{"compound": "MgZn3STe3", "space_group": "R3m", "method": "PET-MAD-S 1.6 (machine-learned potential)", "lowest optical-branch frequency at the BZ center (negative for an imaginary mode) [cm-1]": 61.02}
{"compound": "AlBP2", "space_group": "P-4m2", "method": "LDA", "conduction-band effective mass [mₑ]": 0.43}
{"compound": "V2W", "space_group": "Fmmm", "method": "WC", "V/N [A^3/atom]": 13.9}
{"compound": "CsRbTe2", "space_group": "Pmc21", "method": "PET-OMAD-S (machine-learned potential)", "V/N [A^3/atom]": 40.4}
{"compound": "KB2NbO6", "space_group": "R-3", "method": "AM05", "calculated energy band gap [eV]": 2.73}
{"compound": "Ca2MgNSb", "space_group": "P4/mmm", "method": "optPBE-vdW", "V/N [A^3/atom]": 21.0}
{"compound": "BaCdPb", "space_group": "P6_3/mmc", "method": "r2SCAN", "V/N [A^3/atom]": 35.7}
{"compound": "Ba2SiSe4", "space_group": "P2_1/m", "method": "PBEsol", "formation energy per atom [eV per atom]": -1.48}
{"compound": "Sr3PbTe4", "space_group": "Pmmm", "method": "r2SCAN+rVV10", "calculated energy band gap [eV]": 1.96}
{"compound": "HgF2", "space_group": "Pnma", "system": "+3% uniaxial strain along [100], other dimensions held", "method": "r2SCAN", "lowest optical-branch frequency at the BZ center (negative for an imaginary mode) [cm-1]": 35.16}
{"compound": "GaAlB2N4", "space_group": "R3m", "system": "ε_biax = +2% in the (0001) plane, all other strains zero", "method": "PBEsol", "calculated energy band gap [eV]": 2.73}
{"compound": "CaGe", "space_group": "Cmcm", "method": "OFR2", "DOS near E_F (about ±0.2 eV) [states/eV per atom]": 0.410}
{"compound": "W3Ta", "space_group": "Pmm2", "method": "HSE06", "formation energy per atom [eV per atom]": 0.11}
{"compound": "ZnSnBi2", "space_group": "I-42d", "system": "[001] axis strained uniaxially by -1.5%", "method": "r2SCAN", "lattice parameter a [angstrom]": 6.540, "unit-cell edge length c [angstrom]": 12.93, "ρ_calc [g/cc]": 7.233, "average nearest-neighbor distance ⟨d_NN⟩ [angstrom]": 2.774, "shortest Zn–X distance (X in the first shell) [angstrom]": 2.723, "longest Zn–X distance (X = first-shell neighbor) [angstrom]": 2.723}
{"compound": "CuGaSn", "space_group": "F-43m", "system": "on the lattice of NiGaSn", "method": "MS-B86bl", "calculated energy band gap [eV]": 0.00}
{"compound": "Co2RuSi2", "space_group": "I4/mmm", "method": "r2SCAN+rVV10", "DOS near E_F (about ±0.2 eV) [states/eV per atom]": 1.141}
{"compound": "TiMnRhPb", "space_group": "F-43m", "method": "HSEsol", "arithmetic mean of the Voigt and Reuss shear moduli [GPa]": 105.2, "Young's modulus E in the Hill approximation [GPa]": 269.1, "c11 [GPa]": 322.8, "c12 [GPa]": 143.1, "c44 [GPa]": 116.9, "Poisson's ratio (Voigt–Reuss–Hill average)": 0.279}
{"compound": "Zr2Nb2CN", "space_group": "P3m1", "system": "in the unit cell of Ta2Nb2CN", "method": "PET-MAD-S 1.6 (machine-learned potential)", "remark": "without LO-TO splitting", "highest Γ-point phonon frequency [cm-1]": 611}
{"compound": "CdB2GeO6", "space_group": "R-3", "method": "LDA", "calculated energy band gap [eV]": 3.49}
{"compound": "nickel phosphorus triselenide", "space_group": "C2/m", "system": "ε_biax = +3.6% in the (001) plane, all other strains zero", "method": "r2SCAN+rVV10", "remark": "not the ground state", "magnetic moment [μB per atom]": 0.40}
{"compound": "tin telluride", "space_group": "Pnma", "system": "at 1 GPa", "method": "rVV10", "remark": "without LO-TO splitting", "highest Γ-point phonon frequency [cm-1]": 134}
{"compound": "lithium orthoniobate", "space_group": "I4/mmm", "system": "biaxially strained by +0.75% in the (110) plane", "method": "vdW-DF2", "V/N [A^3/atom]": 9.8, "lab value": "unstrained Li3NbO4 (C2/m): volume 9.48 Å³/atom (300 K, diffraction)"}
{"compound": "MgYNO", "space_group": "P4/mmm", "method": "AM05", "conduction-band effective mass [mₑ]": 0.25}
{"compound": "Mg2CdHgZn2Te6", "space_group": "P2", "system": "+2.4% biaxial strain in the (001) plane", "method": "HSE06", "longest Mg–X distance (X = first-shell neighbor) [angstrom]": 2.893, "out-of-plane strain normal to (001) [%]": -2.163}
{"compound": "ScInAl2N4", "space_group": "P-4m2", "system": "at 15 GPa", "method": "PBEsol", "lowest optical-branch frequency at the BZ center (negative for an imaginary mode) [cm-1]": 106.9, "lattice thermal conductivity at 300 K, averaged over x, y and z [W/(m·K)]": 55.86, "κ_ph(300 K) perpendicular to the c axis [W/(m·K)]": 75.09, "c-axis κ_lat at 300 K [W/(m·K)]": 17.40, "lattice thermal conductivity (κ_xx + κ_yy + κ_zz)/3 at 300 K with one isotope per element [W/(m·K)]": 56.04}
{"compound": "La2Rh4CuNiB2", "space_group": "I4/mmm", "method": "PBEsol", "remark": "without LO-TO splitting", "highest Γ-point phonon frequency [cm-1]": 610}
{"compound": "CsLaPbF6", "space_group": "P3", "method": "r2SCAN", "remark": "doubtful", "conduction-band effective mass [mₑ]": 1.70}
{"compound": "Mn2OsC6As6", "space_group": "P-31m", "method": "r2SCAN", "magnetic moment [μB per atom]": 0.67}
{"compound": "Ba2AuN", "space_group": "R3m", "method": "optB88-vdW", "conduction-band effective mass [mₑ]": 0.24}
{"compound": "Hf2PdSi2", "space_group": "Immm", "method": "r2SCAN+SOC", "formation energy per atom [eV per atom]": -0.88}
{"compound": "Ta2WMoAs4", "space_group": "Amm2", "method": "r2SCAN", "ρ_calc [g/cc]": 11.67, "average nearest-neighbor distance ⟨d_NN⟩ [angstrom]": 2.576, "lattice parameter a [angstrom]": 3.378, "cell length b [angstrom]": 6.773, "unit-cell edge length c [angstrom]": 11.71, "mean As-site bond distance (CN = 6) [angstrom]": 2.584}
{"compound": "KCdSbI5Br", "space_group": "P1", "method": "PET-MAD-S 1.6+D3(BJ) (machine-learned potential)", "remark": "without LO-TO splitting", "highest Γ-point phonon frequency [cm-1]": 158}